Calculated properties

MACE-MPA-0 (machine-learned potential) gives Ga substituting for Li (next to 4 Li, 1 Na and 3 Sc) in NaLi6Sc (R-3m) (1 in 24) a ΔE_sub of -1.5 eV.
MACE-MPA-0 (machine-learned potential) gives cubic Ir₃Pd intermetallic (Pm-3m, No. 221) an aggregate shear-wave velocity V_S of 2.829 km/s and an elastic-constant Debye temperature T_D of 385.4 K.
HSE06@PBE predicts that the tetragonal gallium aluminum phosphide GaAl₄P₅ (100) surface (I-4, No. 82) (8.7 Å thick film) has a calculated band gap of 1.3 eV.
revPBE+D3(BJ) predicts that the rhombohedral indium aluminum oxide InAlO₃ (11-20) surface (R3c, No. 161) (10.2 Å thick film) has a calculated direct band gap of 2.077 eV.
PBE+D3(BJ) predicts that a Hf substitutional on Zr in hexagonal ZrCl₃ (zirconium trichloride) (P6₃/mcm, No. 193) (1 of 6 replaced) has a cell length a of 6.309 Å, a c of 5.991 Å, an average nearest-neighbor distance at the 6-coordinate dopant site of 2.513 Å and a relative variation of the volume per atom of -0.043 %.
r2SCAN gives ZnTe (zinc telluride) a V/N of 28 Å^3/atom. Measurements on ZnTe (F-43m) find a volume of 28.08 Å³/atom (diffraction).
WC gives an ultrathin sheet of WTi₃Te₆S₂ (remark: doubtful) a work function Φ of 5.0 eV.
PBE gives an ultrathin sheet of hafnium zirconium selenide HfZrSe₄ a calculated band gap of 0.4 eV.
r2SCAN predicts that Ta2W3Mo2 (Fmm2) has a density of electronic states g(E) within roughly 0.4 eV on either side of the Fermi level of 0.488 states/eV per atom.
GFN1-xTB (tight binding) predicts that monoclinic indium gallium aluminum phosphide In₂Ga₃AlP₆ (Pm, No. 6) has an aggregate shear-wave velocity V_S of 2.923 km/s and an elastic-constant Debye temperature T_D of 340.6 K.
PET-OMat-S (machine-learned potential) predicts that GaAlNAs (Pm) has a bulk modulus K of 100 GPa.
PBEsol predicts that a (010) film of SnSiO4 (about 10 Å thick ({110} on the underlying tetragonal axes), with Se for the outermost O) has a density of electronic states g(E) within roughly 0.2 eV on either side of the Fermi level of 0.151 states/eV per atom.
PBE predicts that the tetragonal lithium copper phosphide LiCu₂P₂ (100) surface (I4/mmm, No. 139) (7.8 Å thick film) has a work function Φ of 4.2 eV.
HSE06 gives the (11-20) surface of GeSi2 (P3m1) (7.8 Å film, hydrogen-capped) an electron affinity χ of 3.2 eV.
PBE predicts that ZrSi4GeN8 (I-4) (remark: doubtful) has a reciprocal of the direction-averaged inverse hole effective mass of 2.248 m_0.
PET-OMat-S (machine-learned potential) gives an ultrathin sheet of SnMgIBr₅ (remark: doubtful: the cell and its end members may not have kept one structure) an enthalpy of mixing from the two-dimensional end members MgSnBr₆ and MgSnI₆ of the same structure type of 2.396 meV/atom.
PBE+D3(BJ) predicts that SnPtSe4 (C2/m) has a V/N of 23 Å^3/atom.
SevenNet-l3i5 (machine-learned potential) gives the (0001) surface of ilmenite-type MgSnO3 (R-3) (14.1 Å film) a specific surface energy of 0.8 J/m².
AM05 gives the (10-10) surface of L11 PtCu (R-3m) (6.3 Å film) (remark: doubtful: it includes the strain energy of another functional's geometry) a specific surface energy of 2.1 J/m².
r2SCAN predicts that matlockite-type yttrium oxychloride has a cell length a of 3.892 Å and a c of 6.695 Å. Experimentally, it has a = 3.908, c = 6.605 Å (tetragonal, PbFCl type, single crystal).
PBE+D3(BJ) gives an ultrathin sheet of 2H-tantalum(IV) sulfide (N = 4 layers) an average distance from each atom to its closest neighbor of 2.467 Å, a vertical height h between the lowest and highest atoms of 20.75 Å and an average interlayer distance d of 5.868 Å.
PBEsol predicts that Sb substituting for Mg in MgCd2Se3 (P21) (1 in 4) (remark: doubtful: the moment doesn't fit the electron count, so bands are partly filled on this k-mesh) has a net spin magnetization integrated over the cell of 0.889 μB and a maximum local spin moment of 0.224 μB.
GFN1-xTB (tight binding) gives a Bi substitutional on Ge (site 4 of 6) in monoclinic Ge₆Si (C2/m, No. 12) (1 of 36 replaced) a calculated occupied-unoccupied gap of 0.000 eV.
LDA predicts that a Zn substitutional on Ga in cubic Li₂AuGa intermetallic (F-43m, No. 216) (1 of 8 replaced) has a density of electronic states g(E) within roughly 0.4 eV on either side of the Fermi level of 0.299 states/eV per atom.